Calculated properties

[r2SCAN+rVV10] CuIn₂PSe₂ (space group I4̄m2): rms vibrational amplitude of copper along a single axis at T = 298 K = 0.142 Å, rms vibrational amplitude of indium along a single axis at T = 298 K = 0.113 Å, rms vibrational amplitude of phosphorus along a single axis at T = 298 K = 0.108 Å, rms vibrational amplitude of selenium along a single axis at T = 298 K = 0.108 Å
[r2SCAN] Cu₆AuSn (space group P6̄m2): electric field gradient V_zz at Au = -0.12 ×10²¹ V/m², asymmetry parameter of the electric field gradient at Au = 0.37, magnitude of e²qQ/h at the Au site = 1.58 MHz, Au NQR frequency ν_NQR (highest line) = 0.810 MHz
[HSE06] rhombohedral lanthanum aluminium oxide, interstitial H next to a Si dopant on an Al site: binding energy of the complex (energy cost of separating the pair) for Si(Al)⁺ + Hᵢ⁻ -> (Si(Al)–Hᵢ)⁰ = 0.23 eV
[LAK] elemental potassium (space group Im3̄m): compression modulus = 4 GPa [measured: bulk modulus = 3.2 GPa (experimental value quoted from Kittel's table)]
[HSE06+SOC] Be2Sn2AsP3 (space group C2), electrons: S (600 K, doping 1e+18 cm⁻³) = -560 uV/K, S (600 K, doping 1e+19 cm⁻³) = -363 uV/K, S (600 K, doping 1e+20 cm⁻³) = -181 uV/K, S (600 K, doping 1e+21 cm⁻³) = -81 uV/K
[r2SCAN+rVV10 with HSE06 band edges] Cd₄Te₃Se (space group Pmm2), Mn dopant on a Cd site, 1a position (0, 0, 0), optimal growth conditions for forming this defect (remark: further charges may be stable): defect formation enthalpy with the Fermi energy at midgap = 0.33 eV
[r2SCAN] Ca5Pt2Ge (space group I4/mcm): electric field gradient V_zz at Pt = -19.8 ×10²¹ V/m², asymmetry parameter of the electric field gradient at Pt = 0.17
[r2SCAN+rVV10] Ag2NpBr6 (space group P-31m): net magnetic moment μ = 0.0 μB per atom
[r2SCAN] Nb₃MoMn₈ (space group P1): energy above hull (E_hull) = 47 meV per atom
[r2SCAN] Ca₂NbO₄ (space group Pbam): shortest Nb–O bond length = 1.98 Å, shortest Ca–O bond length = 2.26 Å
[r2SCAN+SOC] Zn2FeSbO6 (space group R3): iron orbital moment m_orb for the [−0.04 1 0.01] spin direction = 0.016 Bohr magnetons, iron orbital moment m_orb for the [1 0.52 0.16] spin direction = 0.015 Bohr magnetons
[r2SCAN] Cs₂RbOsO₄ (space group C2): magnitude of e²qQ/h at the Os site = 982 MHz, Os NQR frequency ν_NQR (highest line) = 565 MHz
[HSE06+SOC] Na₂SnGe₂O₆(OH)₂ (space group P1̄), positive charge carriers (holes) (remark: The holes are so heavy that they may hop rather than move in bands, which the calculation assumes): maximum power factor divided by relaxation time at 900 K = 6.4 ×10¹⁰ W/(m K² s)
[GW (G0W0@r2SCAN)] Sr₃Lu₄O₉ (space group R32): calculated bandgap energy = 5.3 eV
[r2SCAN] pyrochlore mercury pyroantimonate: electric field gradient V_zz at Hg = -27.2 ×10²¹ V/m², asymmetry parameter of the electric field gradient at Hg = 0.00, magnitude of e²qQ/h at the Hg site = 255 MHz, Hg NQR frequency ν_NQR (highest line) = 127 MHz
[r2SCAN] Na₄SrHg₃F₁₂ (space group Im3̄): electric field gradient V_zz at Hg = 55.1 ×10²¹ V/m²